Calculated properties

At the DFT (PBEsol) level, tetragonal Cu3FeTa4 in #123 shows a volume of 14.4 Å³/atom.
At the DFT (PBEsol) level, orthorhombic Na3ClI2 in #44 shows a volume of 38.4 Å³/atom.
At the DFT (PBEsol) level, trigonal SnPb5S5Te in #156 shows a volume of 27.1 Å³/atom.
According to DFT (r2SCAN), monoclinic Al5NiCoTi4 in #6 (under biaxial strain of -1% in the (010) plane) has a volume of 15.1 Å³/atom.
According to DFT (r2SCAN), FeIrN4 in P21212 has a volume of 8.3 Å³/atom.
According to rev-vdW-DF2, orthorhombic hydrogen chloride (HCl) in #62 (at a pressure of 1.5 GPa) has a volume of 15.9 Å³/atom. When HCl (Cmc21) at ambient pressure is measured, the volume is 19.77 Å³/atom (diffraction).
According to WC, alpha-AgGaO2 in R-3m (+2.25% biaxial strain in the (0001) plane) has a volume of 12.5 Å³/atom. In experiments on unstrained AgGaO2 (Pna21), the volume is 13.59 Å³/atom (293 K, diffraction).
According to PET-OMAD-S (machine-learned potential), rhombohedral WTa3O6 in #146 has a volume of 11.1 Å³/atom.
At the DFT (r2SCAN) level, cubic NbTi2PbO6 in #225 (at a pressure of 8 GPa) (remark: doubtful: a missing or small moment may come from starting with too little spin, or none) shows a volume of 11.2 Å³/atom.
At the DFT (PBEsol) level, tetragonal ScLa2O2 in #139 shows a volume of 26.0 Å³/atom.
At the DFT (r2SCAN) level, monoclinic Zn3Ni2Ti2 in #12 shows a volume of 13.7 Å³/atom.
According to DFT (r2SCAN), trigonal Cu2Mg2Ba3As4 in #164 (-1% [11-20] uniaxial strain) has a volume of 25.8 Å³/atom.